Crystal & Space group & System & Theory & Remark & Result & experiment \\
\hline
La$_{5}$Ge$_{2}$Te & Fmmm & neutral tellurium interstitial, 32-atom cell & BEEF-vdW & - & DOS near E$_{F}$ (about ±0.4 eV) 0.957 states/eV per atom & - \\
Hf4NbN4 & I4/m & - & DFT-LDA & - & DOS near E$_{F}$ (about ±0.4 eV) 0.343 states/eV per atom & - \\
Rb2CdF4 & I4/mmm & - & DFT (PBEsol) & - & bulk modulus B$_{0}$ 41 GPa & - \\
Sn$_{2}$OF$_{2}$ & C2/m & neutral missing oxygen atom, 30-atom cell & DD-PBE0 & - & calculated max. energy gap near E$_{F}$ 2.223 eV; calculated energy gap between occupied and unoccupied states 2.223 eV & - \\
α-tellurium(IV) oxide & - & chromium-on-tellurium substitution, 1 in 8 & r²SCAN+rVV10 & - & M$_{tot}$ per cell 2 μ_B; highest spin moment of any atom 1.550 μ_B & - \\
brownmillerite barium indium oxide & - & - & r²SCAN+D3(BJ) & - & calculated max. energy gap near E$_{F}$ 1.482 eV; calculated energy gap between occupied and unoccupied states 1.482 eV & optical gap 2.94 eV (at an unstated temperature, by diffuse reflectance spectroscopy, on a polycrystal) \\
UIr$_{2}$Si$_{2}$ & I4/mmm & hafnium-on-uranium substitution, 1 in 6 & DFT-LDA & - & DOS near E$_{F}$ (about ±0.4 eV) 1.310 states/eV per atom; electron spin polarization in an energy window around E$_{F}$ 13.16 %; M$_{tot}$ per cell 2.392 μ_B; highest spin moment of any atom 1.642 μ_B & - \\
Sb3As5Te6 & Pm & - & DFT (r2SCAN) & - & heat of formation 0.00 eV/atom & - \\
Ga5PSb4 & I-4 & neutral Sb-on-P antisite, 40-atom cell & DFT (PBEsol) & - & calculated max. energy gap near E$_{F}$ 0.311 eV; calculated energy gap between occupied and unoccupied states 0.311 eV & - \\
K5PdO2I & P4/mmm & Sr substituting for K (14-fold site), 1 in 20 & MS1 & doubtful: it includes the strain energy of another functional's geometry & ΔE$_{sub}$ -0.25 eV & - \\
Sr$_{2}$MnFeO$_{6}$ & P4/mmm & neutral boron at an interstitial site, 40-atom cell, from the pure elements & hybrid DFT (HSE06) & doubtful: it includes the strain energy of another functional's geometry & energy of formation -4.28 eV & - \\
Ba$_{4}$Bi$_{2}$S & I4/mmm & - & DFT (r2SCAN) & - & heat of formation -1.45 eV/atom & - \\
SnGe$_{5}$Si$_{2}$ & Pm & neutral antisite germanium on the tin sublattice, 32-atom cell & B1WC & - & calculated energy gap between occupied and unoccupied states 0.171 eV & - \\
Ca2MgRh2 & P4/mbm & - & DFT (r2SCAN) & - & calculated bandgap energy 0.00 eV & - \\
TaVFe4 & F-43m & neutral Ta vacancy, 24-atom cell & WC & doubtful: the result may owe much to the strain of another method's geometry & M$_{tot}$ per cell 20.34 μ_B; highest spin moment of any atom 1.738 μ_B & - \\
magnesium disulfate & P$\bar{1}$ & tellurium-on-sulfur substitution (4-fold site), 1 in 8 & hybrid DFT (HSE06) & - & lattice parameter along the a axis 5.012 Å; lattice parameter b 7.021 Å; unit cell dimension c 8.482 Å; doped-site bond distance d$_{avg}$, averaged over the 4 nearest neighbours 1.811 Å; lattice volume change on a per-atom basis 4.189 % & - \\